Simulation summary

Q: What does HSE06+D3 give for trigonal yttrium oxyfluoride?
A: The optical permittivity ε_opt is 3.11, the lowest zone-center optical phonon frequency is 141 cm⁻¹ and the max. Gamma-point phonon frequency (incl. LO/TO splitting) is 620 cm⁻¹.

Task: estimate the r2SCAN result for trigonal Li2Cu(CN)3 (No. 156).
Answer: optical permittivity ε_opt 3.48, lowest zone-center optical phonon frequency -26 cm⁻¹ and max. Gamma-point phonon frequency (incl. LO/TO splitting) 2226 cm⁻¹

Task: estimate the PBE+U result for CsNiO2 (C2/m).
Answer: optical permittivity ε_opt 3.71, lowest zone-center optical phonon frequency 49 cm⁻¹ and max. Gamma-point phonon frequency (incl. LO/TO splitting) 705 cm⁻¹

Q: What does r²SCAN+U give for PbVF7 (Pm)?
A: The optical permittivity ε_opt is 3.29, the lowest zone-center optical phonon frequency is 40 cm⁻¹ and the max. Gamma-point phonon frequency (incl. LO/TO splitting) is 779 cm⁻¹.

Q: What does r2SCAN give for hexagonal strontium metatantalate (SrTa2O6) (No. 193)?
A: The optical permittivity ε_opt is 3.74, the lowest zone-center optical phonon frequency is -14 cm⁻¹ and the max. Gamma-point phonon frequency (incl. LO/TO splitting) is 768 cm⁻¹.

Task: estimate the PBEsol+U result for orthorhombic ferric phosphate (FePO4) (No. 21).
Answer: optical permittivity ε_opt 2.34, lowest zone-center optical phonon frequency -7 cm⁻¹ and max. Gamma-point phonon frequency (incl. LO/TO splitting) 1162 cm⁻¹

Task: estimate the r2SCAN result for triclinic CuAu3S2 (No. 2).
Answer: optical permittivity ε_opt 8.04, lowest zone-center optical phonon frequency 20 cm⁻¹ and max. Gamma-point phonon frequency (incl. LO/TO splitting) 409 cm⁻¹

Q: What does r2SCAN give for orthorhombic K2AgAuO4 (No. 71)?
A: The optical permittivity ε_opt is 3.69, the lowest zone-center optical phonon frequency is 77 cm⁻¹ and the max. Gamma-point phonon frequency (incl. LO/TO splitting) is 676 cm⁻¹.

Task: estimate the r2SCAN result for tetragonal RaMgAcTaO6 (No. 131).
Answer: optical permittivity ε_opt 4.27, lowest zone-center optical phonon frequency -52 cm⁻¹ and max. Gamma-point phonon frequency (incl. LO/TO splitting) 786 cm⁻¹

Task: estimate the r2SCAN result for cubic Zn4Te3S (No. 215).
Answer: optical permittivity ε_opt 7.31

Q: What does r2SCAN give for monoclinic Na3ScO2(N3)2 (No. 12)?
A: The optical permittivity ε_opt is 2.85, the lowest zone-center optical phonon frequency is 23 cm⁻¹ and the max. Gamma-point phonon frequency (incl. LO/TO splitting) is 2324 cm⁻¹.

Q: What does r2SCAN give for reidite-type hafnium silicate?
A: The optical permittivity ε_opt is 4.02, the lowest zone-center optical phonon frequency is 152 cm⁻¹ and the max. Gamma-point phonon frequency (incl. LO/TO splitting) is 1026 cm⁻¹.
As measured, HfSiO4 (phase not stated) has an electronic permittivity of 3.8.

Q: What does r2SCAN give for monoclinic vanadium dioxyfluoride (VO2F) (No. 14)?
A: The optical permittivity ε_opt is 4.45.

Task: estimate the PBEsol+U result for Ca2NiSbO6 (P-1).
Answer: optical permittivity ε_opt 9.85, lowest zone-center optical phonon frequency 97 cm⁻¹ and max. Gamma-point phonon frequency (incl. LO/TO splitting) 656 cm⁻¹

Task: estimate the r2SCAN result for Rb2NaGaAs2 (Ibam).
Answer: optical permittivity ε_opt 6.45, lowest zone-center optical phonon frequency 59 cm⁻¹ and max. Gamma-point phonon frequency (incl. LO/TO splitting) 225 cm⁻¹

Task: estimate the r2SCAN result for orthorhombic perovskite strontium hafnate (No. 62).
Answer: optical permittivity ε_opt 4.08, lowest zone-center optical phonon frequency 88 cm⁻¹ and max. Gamma-point phonon frequency (incl. LO/TO splitting) 813 cm⁻¹

Task: estimate the r2SCAN result for monoclinic thorium selenite (Th(SeO3)2) (No. 15).
Answer: optical permittivity ε_opt 3.62

Q: What does r2SCAN give for Hg2As3Cl (C2/c)?
A: The optical permittivity ε_opt is 10.90.

Q: What does r2SCAN give for Cs2MgRu(CN)6 (Fm-3m)?
A: The optical permittivity ε_opt is 2.85.

Q: What does PBE+U give for trigonal KCoIO6 (No. 149)?
A: The optical permittivity ε_opt is 4.59, the lowest zone-center optical phonon frequency is 95 cm⁻¹ and the max. Gamma-point phonon frequency (incl. LO/TO splitting) is 683 cm⁻¹.

Q: What does r2SCAN give for orthorhombic TlLaHf2S6 (No. 26)?
A: The optical permittivity ε_opt is 8.63.

Q: What does r2SCAN give for tetragonal rubidium cadmium chloride (RbCdCl3) (No. 123)?
A: The optical permittivity ε_opt is 3.11.

Task: estimate the HSE06 result for CsLuBiF7 (Cmcm).
Answer: optical permittivity ε_opt 2.34, lowest zone-center optical phonon frequency 34 cm⁻¹ and max. Gamma-point phonon frequency (incl. LO/TO splitting) 515 cm⁻¹

Q: What does r2SCAN give for triclinic RuSi4P4 (No. 1)?
A: The optical permittivity ε_opt is 13.47, the lowest zone-center optical phonon frequency is 202 cm⁻¹ and the max. Gamma-point phonon frequency (incl. LO/TO splitting) is 534 cm⁻¹.

Q: What does r2SCAN give for orthorhombic TlLu2CuS4 (No. 63)?
A: The optical permittivity ε_opt is 7.23.

Task: estimate the r2SCAN result for rhombohedral Ca2BN2(N3) (No. 166).
Answer: optical permittivity ε_opt 3.23, lowest zone-center optical phonon frequency 41 cm⁻¹ and max. Gamma-point phonon frequency (incl. LO/TO splitting) 2247 cm⁻¹

Q: What does r2SCAN give for cubic beryllium fluoride (BeF2) (No. 217)?
A: The optical permittivity ε_opt is 1.52, the lowest zone-center optical phonon frequency is 62 cm⁻¹ and the max. Gamma-point phonon frequency (incl. LO/TO splitting) is 954 cm⁻¹.

Task: estimate the r2SCAN result for hexagonal LiTaO2 (No. 194).
Answer: optical permittivity ε_opt 7.37, lowest zone-center optical phonon frequency 54 cm⁻¹ and max. Gamma-point phonon frequency (incl. LO/TO splitting) 720 cm⁻¹

Q: What does r2SCAN give for YCuTe2 (P3m1)?
A: The optical permittivity ε_opt is 10.59, the lowest zone-center optical phonon frequency is 69 cm⁻¹ and the max. Gamma-point phonon frequency (incl. LO/TO splitting) is 201 cm⁻¹.

Task: estimate the HSE06+D3 result for triclinic CdAsO2Cl (No. 1).
Answer: optical permittivity ε_opt 3.49, lowest zone-center optical phonon frequency 63 cm⁻¹ and max. Gamma-point phonon frequency (incl. LO/TO splitting) 792 cm⁻¹

Q: What does r2SCAN give for monoclinic rhodium(III) oxide (Rh2O3) (No. 12)?
A: The optical permittivity ε_opt is 10.13, the lowest zone-center optical phonon frequency is 143 cm⁻¹ and the max. Gamma-point phonon frequency (incl. LO/TO splitting) is 608 cm⁻¹.

Q: What does PBEsol+U give for spinel CdCr2S4 (Fd-3m)?
A: The optical permittivity ε_opt is 9.35, the lowest zone-center optical phonon frequency is 95 cm⁻¹ and the max. Gamma-point phonon frequency (incl. LO/TO splitting) is 380 cm⁻¹.
Experimentally, CdCr2S4 (Fd-3m) has an electronic permittivity of 7 (normal cubic spinel, single crystal, 300 K, far-infrared reflectivity fit).